First-principles data

r²SCAN+rVV10 predicts that CsErZnSe3 (Cmcm) has a calculated density of 5.73 g/cm³ and an energy relative to competing phases of -33 meV atom⁻¹. In experiments on it, the density is 5.66 g/cm³ (orthorhombic, 153 K, calculated from lattice parameters).
DFT (r2SCAN) gives LaRuCuSn2 (P4/nmm) a formation energy from the elements of -0.41 eV atom⁻¹.
DFT (r2SCAN) gives KZnP (P63/mmc) an average volume per atom of 24.1 Å3/atom. As measured, KZnP (P63/mmc) has a volume of 24.48 Å³/atom (diffraction).
VASP (PBEsol with hybrid band edges) predicts that 900 °C-grown CuInSe2 + 30% CuGaSe2 alloy (anion share 1, Cu share 1, Zn dopant at 10^18 atoms/cm³) (remark: a lower limit) has a log₁₀ of the solubility C_sol in cm⁻³ of 21.50.
DFT (r2SCAN) gives Be2(PO4)I (R-3) a calculated density of 3.17 g/cm³, an energy relative to competing phases of 131 meV atom⁻¹ and a cohesive energy of the solid of 5.17 eV atom⁻¹.
DFT (r2SCAN) gives SmRuSi (P4/nmm) (remark: 4f moments left out) a magnetic moment of 0.00 μB per atom. Experiment gives SmRuSi (P4/nmm) a saturation moment per atom of 0.05 μB (magnetization).
hybrid DFT (HSE06) predicts that Li3BiS4 (P63/mmc) has a calculated electronic band gap of 1.86 eV.
DFT (r2SCAN) gives BaCuSb (P63/mmc) an average volume per atom of 29.2 Å3/atom.
DFT (r2SCAN) gives an interstitial oxygen atom in Zr4Ir2In5 (P2/m) a binding energy (BE) of one additional O atom of 2.95 eV, a partial atomic volume of a single added O atom of 14.5 Å3 and a M_tot(host cell + one O atom) − M_tot(host cell) of 0.00 μ_B.
r²SCAN+rVV10 predicts that the BaMgHg2S4(010) surface (I222) has an ionization energy of 6.72 eV.
the study of a defect (r²SCAN, against HSE06's band edges, with one trapped carrier's self-interaction removed) gives Li vacancy in antifluorite Li2Te (Fm-3m) a defect formation enthalpy at mid-gap E_F under the growth conditions most favourable to the defect of 0.01 eV.
an optimally tuned hybrid (PBE-based, with a spin-orbit correction) gives KTl2InCl4 (Imm2) a calculated energy difference ΔE_g between the smallest direct and fundamental band gaps using the optimally tuned (OT) hybrid of 0.02 eV.
RPBE gives the NdRh4Ga4(100) surface (P4/nmm) a RPBE adsorption energy of CH3 of 0.56 eV.
hybrid DFT (HSE06) predicts that ZnBe2O3 (Imm2) has a calculated smallest direct gap of 5.17 eV.
hybrid DFT (HSE06) gives ScAlCO (P63mc) a formation energy from the elements of -1.85 eV atom⁻¹.
r²SCAN+rVV10 gives NbGeB (Cmcm) a magnetic moment of 0.00 μB per atom.
a learned potential, which relaxed it where DFT didn't gives Al2Mo3O12 (R32) a MLIP-relaxed volume of 14.63 Å3/atom, an E_form (relaxed and evaluated with an ML potential) of -2.348 eV atom⁻¹ and an energy above the hull after geometry optimization with a machine-learning force field alone of 58 meV atom⁻¹.
PySCF (B3LYP, small basis) gives the BCl3 molecule at 150 °C an energy change for the reaction on oxide of -0.56 eV, a log₁₀ of the selectivity S for oxide of -3.25, a log10 of the precursor exposure needed to coat the hole, in Pa·s of 3.40 and a log10 of the fractional coverage of the slower surface of -2.76.
VASP (PBE, rigid bands) predicts that H|Ge4Si2|Br with 20×10¹² holes per cm² has a Stark contribution to the band-gap shift of 152 meV and a t_CET of 1.82 nm.
r²SCAN+rVV10 predicts that the Th2CoSi3(101) surface (Imm2) (spin-unpolarized) has a surface energy of 1.76 J/m².
VASP (PBEsol with hybrid band edges) predicts that WS2 (dopant: Ta, doping density: 10^20/cm³, growth: 900 °C at anion share 0) (remark: in holes, at the solubility limit) has a common logarithm of the doping limit per cubic centimetre of 19.92.
DFT-PBE predicts that Th2ZrNi4 (Immm) has a calculated density of 9.84 g/cm³, a cohesive energy of the solid of 5.76 eV atom⁻¹ and a density of states at the Fermi level of 0.80 per eV per atom.
DFT (r2SCAN) predicts that HP-Bi2O3 (P31c) has a calculated electronic band gap of 2.11 eV. When Bi2O3 (phase not stated) is measured, the band gap is 2.8 eV (n-type electrode).
DFT (r2SCAN) predicts that K5Na(IO3)6 (P1) has a calculated density of 4.01 g/cm³, an energy relative to competing phases of 12 meV atom⁻¹ and a cohesive energy of the solid of 3.12 eV atom⁻¹.